coesite (SiO2) (C2/c), Mg substituting for Si (site 2 of 2), 1 in 8
functional: r²SCAN
substitutional energy: 6.83 eV

rock-salt NpS
functional: r²SCAN
N(E) within ~0.4 eV of E_F: 1.478 states/eV per atom
spin polarization P close to the Fermi level: 65.84 %
maximum spin magnetic moment on a single atom: 3.638 μB
lab value: ordered moment = 0.7 μB (for Np)